| crystal | symmetry | case | theory | remark | result | expt. |
|---|---|---|---|---|---|---|
| Sc2YAlO6 | Cm | - | DFT (PBE) | doubtful | average electron effective mass 1.61 mₑ | - |
| monoclinic Hf3GeSi2N8 | Pm | - | GLLB-SC | - | average electron effective mass 0.43 mₑ | - |
| monoclinic AlB4N3As2 | Cm | at 1 GPa | rev-vdW-DF2 | - | V/N 12.8 A^3/atom | - |
| Li4HgGeO4 | C2/m | at 6 GPa | DFT (PBE) | - | density of electronic states g(E) within roughly 0.2 eV on either side of the Fermi level 0.157 states/eV per atom | - |
| monoclinic HfSnTe2Se2 | C2 | uniaxial strain ε = +1.5% along [100] | DFT (PBE) | doubtful | hole conductivity effective mass (directional harmonic mean) 0.935 mₑ | - |
| MoAl | Cmmm | - | DFT (PBE) | - | B0 177 GPa | - |
| monoclinic Li2CO3 | C2/m | - | hybrid DFT (HSE06) | - | calculated E_gap 6.51 eV | Li2CO3 (C2/c): optical gap = 7.5 eV (roughly, between 7.1 and 7.6 eV by the onset's assumed shape, at 295 K, by reflection electron energy loss spectroscopy) |
| InAl2Sb2As | P3m1 | - | DFT (PBEsol) | - | VRH shear modulus G 27.77 GPa; polycrystalline Young's modulus (Hill) 71.12 GPa; c11 96.50 GPa; c12 35.67 GPa; c13 29.82 GPa | - |
| tetragonal ordered Ca0.5Sr0.5O2 | I422 | uniaxial strain ε = +3% along [001] | HSE06@PBE | - | calculated Eg (direct) 4.868 eV | - |
| monoclinic YNbO4 | P2_1/c | - | MACE-MPA-0 (machine-learned potential) | - | formation enthalpy -3.17 eV atom⁻¹ | - |
| hexagonal Mn3Ga | P6_3/mmc | - | DFT (PBE) | not the ground state | V/N 12.0 A^3/atom | - |
| diamond cubic Sn | - | - | LAK | - | V/N 38.0 A^3/atom | volume = 34.19 Å³/atom (diffraction) |
| Sb2Al3P2As3 | R3m | - | DFT (PBE) | - | formation enthalpy -0.11 eV atom⁻¹ | - |
| monoclinic Li2VNiS4 | C2/m | - | DFT (PBEsol) | - | ⟨d⟩ from the Ni site to its 6 NNs 2.346 Å | - |
| rhombohedral ordered In0.5Ga0.5AlO3 | R3 | -1.2% (10-10) biaxial strain | DFT-LDA | - | V/N 9.5 A^3/atom | - |
| monoclinic In3Al2BN6 | Cm | - | PET-OMAD-S (machine-learned potential) | - | V/N 12.0 A^3/atom | - |
| ZrSnS2Se2 | - | free-standing 2D crystal | hybrid DFT (HSE06) | doubtful: so small a gap may close between the k-points | calculated E_gap 0.05 eV | - |
| orthorhombic HfTa2W2C5 | Imm2 | - | DFT (PBEsol) | - | V/N 10.9 A^3/atom | - |
| trigonal WSiC2 | P3m1 | -1.2% (0001) biaxial strain | DFT (PBEsol) | - | perpendicular strain ε⊥ along the (0001) normal 0.636 % | - |
| trigonal ordered Hg0.5Zn0.5S0.5Te0.5 | P3m1 | - | PBE+D3(BJ) | doubtful: it includes the strain energy of another functional's geometry | formation enthalpy -0.26 eV atom⁻¹ | - |
| trigonal Sn3Pb3C4Ge2 | P3m1 | - | r²SCAN+rVV10 | - | formation enthalpy 0.93 eV atom⁻¹ | - |
| trigonal Ga2Al4PAs5 | P3m1 | strained +3.6% in shear between [0001] and [1-100] | PBEsol+D3(BJ) | - | energy difference ΔE with respect to the unstrained lattice 2.842 meV/atom; tangential stress 1.148 GPa | - |
| wolframite-type ScTaO4 | - | - | MS2 | doubtful: it includes the strain energy of another functional's geometry | formation enthalpy -3.35 eV atom⁻¹ | - |
| wurtzite GaN | P63mc | - | hybrid DFT (HSE06) | - | calculated Eg (direct) 3.235 eV | band gap = 3.51 eV (wurtzite, 2 K) |
| 2H-WSe2 | P6_3/mmc | +0.8% (0001) biaxial strain | PBE+D3(BJ) | - | lowest ω_opt(Γ) (< 0 if imaginary) 25.58 cm-1; one-third of the trace of the high-frequency dielectric tensor 13.13; directionally averaged long-wavelength refractive index 3.624 | unstrained WSe2 (P63/mmc): refractive index = 4.5 (at 589 nm, only one index listed) |
| cubic PbSnS2 | Fd-3m | - | DFT (PBEsol) | - | formation enthalpy -0.51 eV atom⁻¹ | - |
| TaMoS4 | C2/m | +3% uniaxial strain along [010] | PBE+D3(BJ) | doubtful | density of electronic states g(E) within roughly 0.4 eV on either side of the Fermi level 0.425 states/eV per atom | - |
| trigonal SnZn2Se2Te | P-3m1 | - | DFT (PBE) | - | V/N 23.8 A^3/atom | - |
| trigonal AlB5N5P | P3m1 | - | rVV10 | - | density of electronic states g(E) within roughly 0.4 eV on either side of the Fermi level 0.160 states/eV per atom | - |
| monoclinic ordered Sb2S1.5Te1.5 | C2/m | +2% (001) biaxial strain | PET-OMat-S+D3(BJ) (machine-learned potential) | - | V/N 29.0 A^3/atom | - |
| Mg2Cd2S3Se | Cmmm | +2% biaxial strain in the (010) plane, other dimensions held | DFT (PBE) | - | calculated E_gap 0.00 eV | - |
| tetragonal Sr2Fe2O5 | P4/mmm | opposite spins on successive (100) layers | DFT (PBEsol) | - | density of electronic states g(E) within roughly 0.2 eV on either side of the Fermi level 0.285 states/eV per atom; electron spin polarization in an energy window around EF -54.23 %; largest single-site spin moment (m_max) 4.085 μB | Sr2Fe2O5 (Pnma): ordered moment = 4.5 μB (for Fe, 77 K) |